Calculated properties

| Crystal | Symmetry | System | measured | Method | Remark | Result |
|---|---|---|---|---|---|---|
| tetragonal CsAlF4 (caesium tetrafluoroaluminate) | #119 | - | - | rSCAN | - | hole effective mass mh* harmonically averaged over directions 5.123 m0 |
| cubic Ag2Se (disilver selenide) | #225 | - | - | PBEsol | - | bulk elastic modulus 73 GPa |
| triclinic ordered GaAlSe1.5S1.5 | #1 | superlattice period 2 + 2 | - | PBE | doubtful | hole effective mass mh* harmonically averaged over directions 0.862 m0 |
| SnS2 (stannic sulfide) | - | 2D sheet, 2L, parallel orientation, S eclipsing S | - | PBE+D3(BJ) | - | ionization energy 6.73 eV |
| tetragonal CsLuScCAs | #99 | superlattice period 1 + 1 | - | PBE | doubtful: it includes the strain energy of another functional's geometry | ΔHf -0.41 eV per atom |
| tetragonal PdFe2 | #139 | - | - | MACE-MPA-0 (machine-learned potential) | - | bulk elastic modulus 144 GPa |
| trigonal AuCu2 | #164 | - | - | LDA | - | calculated energy gap 0.00 eV |
| orthorhombic Hf2PtAl | #47 | - | - | PBEsol | - | electronic DOS in a window of about ±0.4 eV centered on the Fermi energy 0.828 states/eV per atom |
| L10 CoPt | #123 | superlattice period 1 + 1 | CoPt (P4/mmm): volume 13.34 Å³/atom (diffraction) | PET-OMat-S (machine-learned potential) | - | V/N 13.4 Å3/atom |
| NbS2 (niobium(IV) sulfide) | - | 2D sheet | - | PBE | doubtful: it includes the strain energy of another functional's geometry | ΔHf -1.07 eV per atom |
| Sn2SiGe | P2/m | 1 + 1 superlattice | - | SCAN | - | electronic DOS in a window of about ±0.4 eV centered on the Fermi energy 0.174 states/eV per atom |
| rhombohedral TaMoW6 | #166 | superlattice period 1 + 1 | - | revTPSS | - | electronic DOS in a window of about ±0.4 eV centered on the Fermi energy 0.431 states/eV per atom |